Volume: calculated and measured

C5H7N3O2S (P21/c)
- experiment: 10.54 Å³/atom (291 K, diffraction)
- calculated, r2SCAN+rVV10: 9.78 Å³/atom

LaP2 (Cc)
- experiment: 22.77 Å³/atom (diffraction)
- calculated, r2SCANh: 23.2 Å³/atom
- calculated, r²SCAN: 23.27 Å³/atom

rutile NiF2
- experiment: 11.12 Å³/atom (diffraction)
- experiment: 11.11 Å³/atom (diffraction)
- calculated, r²SCAN: 11.01 Å³/atom
- calculated, PBE0: 11.22 Å³/atom
- calculated, HSE: 11.24 Å³/atom
- calculated, HSEsol: 10.8 Å³/atom
- calculated, r2SCAN+D3: 10.95 Å³/atom

C16H14O10 (P-1)
- experiment: 9.72 Å³/atom (296 K, diffraction)
- calculated, r2SCAN+rVV10: 8.83 Å³/atom

C4H12Cl4FeN (Pma2)
- experiment: 13.50 Å³/atom (295 K, diffraction)
- calculated, r2SCAN+rVV10: 12.4 Å³/atom

KSnAsS5 (Pbam)
- experiment: 26.03 Å³/atom (293 K, diffraction)
- calculated, r2SCAN+rVV10: 26.06 Å³/atom

witherite (BaCO3)
- experiment: 15.22 Å³/atom (diffraction)
- experiment: 15.23 Å³/atom (diffraction)
- experiment: 15.19 Å³/atom (diffraction)
- calculated, PBE+D3: 15.31 Å³/atom
- calculated, GGA-PBE: 15.77 Å³/atom
- calculated, GGA-PBEsol: 14.91 Å³/atom
- calculated, HSE: 15.43 Å³/atom
- calculated, r²SCAN: 15.26 Å³/atom

Pb3Al2F12 (P21/c)
- experiment: 13.47 Å³/atom (293 K, diffraction)
- calculated, r²SCAN: 13.4 Å³/atom